Simulation summary

Calculations on orthorhombic La3NbO7 (Cmcm) (biaxially strained by -1.2% in the (001) plane) with GGA-PBEsol yield a strain energy per atom of 3.516 meV atom⁻¹ and an average in-plane normal stress (+ tensile, − compressive) of -3.176 GPa.

With GGA-PBEsol, we obtain for novgorodovaite (CaCH2O3Cl) an average volume per atom of 11.6 Å3/atom. Experiment gives CaCH2O3Cl (C2/m) a volume of 11.88 Å³/atom (diffraction).

Calculations on Al2GaP3 (Cc) (+3% biaxial strain in the (001) plane, other dimensions held) with r2SCAN+D3(BJ) yield a calculated Eg^dir of 2.161 eV.

Calculations on trigonal Pt2Ga3 (P-3m1) with GGA-PBEsol yield a formation enthalpy of -0.63 eV/atom.

With GGA-PBE, we obtain for orthorhombic Ag6AlPb (Pmm2) a density of states within about 0.2 eV of the Fermi energy of 0.275 states/eV per atom.

Calculations on monoclinic Na4CuO3 (Cc) with DFT-LDA yield an average volume per atom of 13.4 Å3/atom.

With GGA-PBE, we obtain for tetragonal Ca5Fe2Cd (I4/mcm) a largest single-site spin moment (m_max) of 2.360 Bohr magnetons.

Calculations on BaSrHf2O6 (P4/mmm) with GGA-PBE yield a me* of 0.46 mₑ.

With GGA-PBE, we obtain for TiVSi4 (F222) (at 1.5 GPa) a density of states within about 0.2 eV of the Fermi energy of 0.334 states/eV per atom.

Calculations on rhombohedral ScAlO3 (R3c) with SevenNet-l3i5 (machine-learned potential) yield an average volume per atom of 10.0 Å3/atom. In the lab, ScAlO3 (Pnma) shows a volume of 9.30 Å³/atom (diffraction).

With rev-vdW-DF2, we obtain for monoclinic SnMoS4 (P2/m) an a-axis length of 5.502 Å, a b of 3.451 Å, a cell length c of 6.523 Å, a mass density of 4.600 g/cm³, a mean NN distance of 2.449 Å and a β angle of the conventional unit cell of 92.18 deg.

Calculations on In2Ga3AlN6 (P3m1) with GGA-PBEsol yield a wavenumber of the lowest-lying optical phonon at the Brillouin zone centre (negative if imaginary) of 53.75 cm-1.

Calculations on rhombohedral ZrHfC2 (R-3m) (at the lattice parameters of ZrTaC2) with r²SCAN yield a density of states within about 0.2 eV of the Fermi energy of 0.127 states/eV per atom.

With rigid-ion Morse (force field), we obtain for monoclinic TiSiO4 (P2) a wavenumber of the lowest-lying optical phonon at the Brillouin zone centre (negative if imaginary) of 32.17 cm-1.

With GGA-PBE, we obtain for hexagonal WCrSb2 (P-6m2) (remark: not the ground state) a magnetic moment of 0.68 Bohr magnetons per atom.

With GGA-PBEsol, we obtain for trigonal MgZn3S4 (P3m1) a calculated Eg^dir of 2.250 eV. In experiments on Zn0.75Mg0.25S (alloy, P63mc), the band gap is 3.95 eV (film, 300 K, optical transmission).

With r²SCAN, we obtain for orthorhombic Ba3ZrTi2O9 (Pmm2) (+2% [001] uniaxial strain, lateral dimensions fixed) a mean NN distance of 2.126 Å, a d_min(O–first shell) of 1.815 Å and a first-shell O bond distance (max.) of 2.157 Å.

Calculations on rhombohedral B6N5P (R3) with PET-OMat-S (machine-learned potential) yield a wavenumber of the lowest-lying optical phonon at the Brillouin zone centre (negative if imaginary) of 368.8 cm-1.

With PBE+D3(BJ), we obtain for trigonal Ga2PSb (P3m1) a density of states within about 0.2 eV of the Fermi energy of 0.044 states/eV per atom.

With PBE+D3(BJ)+SOC, we obtain for tetragonal AuAg9InSn (P4mm) (uniaxial strain ε = +2% along [001]) a calculated band gap of 0.00 eV.

Calculations on cubic ZrO2 (Fm-3m) with HSE yield a calculated Eg^dir of 5.395 eV. Experimentally, ZrO2 (monoclinic, P21/c) has a smallest direct gap of 5.3 eV (electron energy loss spectroscopy).

Calculations on YPd3Ge (P4mm) (+1% biaxial strain in the (001) plane) with GGA-PBE yield a density of states within about 0.2 eV of the Fermi energy of 0.568 states/eV per atom, a strain energy per atom of 1.326 meV atom⁻¹ and an average in-plane normal stress (+ tensile, − compressive) of 1.082 GPa.

With GGA-PBE, we obtain for tetragonal YNi2Ge2 (I4/mmm) a mass density of 7.166 g/cm³, a mean NN distance of 2.516 Å, an a-axis length of 4.071 Å, a cell length c of 9.830 Å and a mean distance between the yttrium site and the 16 closest atoms of 3.168 Å. Experiment gives YNi2Ge2 (I4/mmm) a = 4.042, c = 9.776 Å (ThCr2Si2 type).

With r2SCAN+rVV10, we obtain for tetragonal Sr3TiRuO7 (I4mm) (remark: doubtful) a magnetic moment of 0.17 Bohr magnetons per atom.

With GGA-PBEsol, we obtain for tetragonal perovskite BaTiO3 (at a pressure of 8 GPa) a wavenumber of the lowest-lying optical phonon at the Brillouin zone centre (negative if imaginary) of -54.18 cm-1.

With revPBE, we obtain for cubic FeAl (Pm-3m) (biaxially strained by -0.8% in the (001) plane) a calculated band gap of 0.00 eV. Experiment gives unstrained FeAl (Pm-3m) a band gap of 0 eV (metallic, no gap).

Calculations on monoclinic TaNbAsP (Cm) (uniaxial strain ε = -1.2% along [010]) with r²SCAN yield a strain energy per atom of 1.824 meV atom⁻¹ and a σ_uniaxial (tensile > 0) of -2.892 GPa.

With GGA-PBE, we obtain for β1-NiZn (uniaxial strain ε = -0.5% along [110]) (remark: without LO-TO splitting) a maximum zone-center phonon frequency (no LO-TO splitting) of 250 cm-1.

Calculations on Sr2Fe2O5 (Ima2) (spins ferromagnetic) with GGA-PBEsol yield a calculated band gap of 0.00 eV. Experimentally, Sr2Fe2O5 (Ima2) has a band gap of 2.0 eV (film, optical transmission edge).

Calculations on tetragonal Cr2Cu2C (P4/mmm) with DFT-LDA (remark: not the ground state; doubtful) yield a magnetic moment of 0.40 Bohr magnetons per atom.

Calculations on monoclinic Pb8SeTe7 (C2/m) (uniaxial strain ε = -0.8% along [010]) with DFT-LDA yield an average volume per atom of 31.3 Å3/atom.

With GGA-PBEsol, we obtain for tetragonal Hg2SSe (P-4m2) a mass density of 7.808 g/cm³, a mean NN distance of 2.585 Å, an a-axis length of 4.255 Å, a cell length c of 6.017 Å and a mean distance between the mercury site and the 4 closest atoms of 2.606 Å.